When the (100) face of triclinic Mg4NbV4P15O48 (space group P1, triclinic) is calculated with r2SCAN+U, the surface energy γ is 0.9 J/m².
We ran r2SCAN on the (021) face of orthorhombic K2Hf2Se5 (potassium hafnium selenide) (space group Cmc2_1, orthorhombic) (same orientation, cut at a different position) (remark: perhaps lowered by a distortion) and found that its surface energy γ is 0.3 J/m².
When the (001) face of monoclinic Ni-Tl-Pb-Bi compound Ni4TlPb4Bi8 (space group Pm, monoclinic) (nonmagnetic calculation) is calculated with r2SCAN, the surface energy γ is 0.1 J/m².
When monoclinic Y2Be2SiO7 (space group P2_1, monoclinic) is calculated with r2SCAN, the ρ is 4.35 g/cc and the cohesion energy is 6.75 eV/atom. Experiment gives Y2Be2SiO7 (P-421m) a density of 4280 kg/m³.
We ran r2SCAN on monoclinic Cd2AlTaO6 (cadmium aluminum tantalum oxide) (space group P2_1/c, monoclinic) and found that its ρ is 8.07 g/cc, its E_compound − E_competing phases is 8 meV atom⁻¹ and its cohesion energy is 5.52 eV/atom.
We ran r2SCAN on Zn2InTaO6 (space group R3) and found that its G-modulus is 76 GPa and its Young modulus is 197 GPa.
We ran GW (G0W0@r2SCAN) on rhombohedral TlAcTe2 (thallium actinium telluride) (space group R-3m, rhombohedral) (start: r²SCAN) and found that its calculated band gap is 2.1 eV.
When Ho2Si2O7 (space group P21/c) is calculated with r2SCAN, the G-modulus is 61 GPa and the Young modulus is 157 GPa.
When Cs2BaCaH6 (space group Fm-3m) is calculated with an estimate of Ce³⁺'s light (PBEsol ΔSCF and a learned potential's force constants, scaled to measurement), the predicted energy of the 5d–4f luminescence of Ce³⁺ is 1.57 eV.
When the (102) face of tetragonal ordered Mg0.75Zn0.25Te (space group I-42m, tetragonal) is calculated with r2SCAN, the IP is 5.9 eV.
When hexagonal Mo2GaN (molybdenum gallium nitride) (space group P-6m2, hexagonal) is calculated with r2SCAN, the G-modulus is 140 GPa and the Young modulus is 353 GPa.
We ran r2SCAN on the (101) face of tetragonal ZnPdO2 (zinc palladium oxide) (space group P4_2/mmc, tetragonal) (remark: may be polar) and found that its surface energy γ is 1.4 J/m².
We ran r2SCAN on Mo4TlB4 (space group Immm) and found that its bulk modulus B is 173 GPa.
We ran r2SCAN+rVV10 on orthorhombic Ba3AuO4 (barium gold oxide) (space group Pmma, orthorhombic) and found that its magnetic moment is 0.0 μB/atom.
We ran r2SCAN on the (10-12) face of trigonal Sc2SnO (scandium tin oxide) (space group P3_121, trigonal) and found that its vacuum work function is 4.0 eV.
When monoclinic Sr2(AsO4)Cl (space group P2_1/c, monoclinic) is calculated with r2SCAN, the ρ is 3.73 g/cc, the E_compound − E_competing phases is 115 meV atom⁻¹ and the cohesion energy is 4.90 eV/atom.